Compound, Symmetry, Method, Calculated bandgap [eV], measured
Gd₃W₂B₁₀, No. 10, r2SCAN meta-GGA, 0.0, -
CaRh2, Fd-3m, r2SCAN meta-GGA, 0.0, "band gap = 0 eV (a metal, no gap)"